First-principles data

formula, space group, case, experiment, method, remark, result
GePtZr, P-62m, -, -, HISS+SOC, -, DOS near EF (about ±0.2 eV) 0.277 states/eV per atom
InGaAl3As5, R3m, -, -, r2SCAN+rVV10, -, hole effective mass (harmonic mean over directions) 0.235 m0
AgNi2VS4, P-42m, "+2.4% uniaxial strain along [110], other dimensions held", -, r2SCAN+rVV10, -, theoretical energy gap 0.0 eV
ordered Ba0.5Ca0.5AgTeF, P4mm, at 1 GPa, -, HSE06, -, theoretical Eg^dir 2.267 eV
ScIr2Ga, Fm-3m, -2% biaxial strain in the (110) plane, -, SCAN+rVV10, -, atomic volume 14 Å³ per atom
calcite-type CO3Zn, -, -, "highest zone-centre phonon = 1408 cm⁻¹ (powder, Raman)", PBEsol, without LO-TO splitting, highest-frequency Γ mode without LO–TO splitting 1401 cm^-1
AsCoZr, F-43m, +2.4% isotropic strain within the (001) plane, -, SCAN0, -, theoretical Eg^dir 3.244 eV; elastic strain energy 19.72 meV atom⁻¹; average in-plane stress (tensile positive) 8.244 GPa
Ni3Pd2Sn2, R-3m, -, -, r²SCAN, -, heat of formation -0.2 eV/atom
AuBi3In2, Cm, -, -, PET-OMAD-S (machine-learned potential), without LO-TO splitting, highest-frequency Γ mode without LO–TO splitting 130 cm^-1
AsLa2Se, P4/mmm, -, -, r2SCAN+D3(BJ), -, atomic volume 29 Å³ per atom
CaHfCu4Al2, P-6m2, -, -, rVV10, -, DOS near EF (about ±0.2 eV) 0.480 states/eV per atom
GeSiW, P3_212, -, -, AM05, -, theoretical energy gap 0.0 eV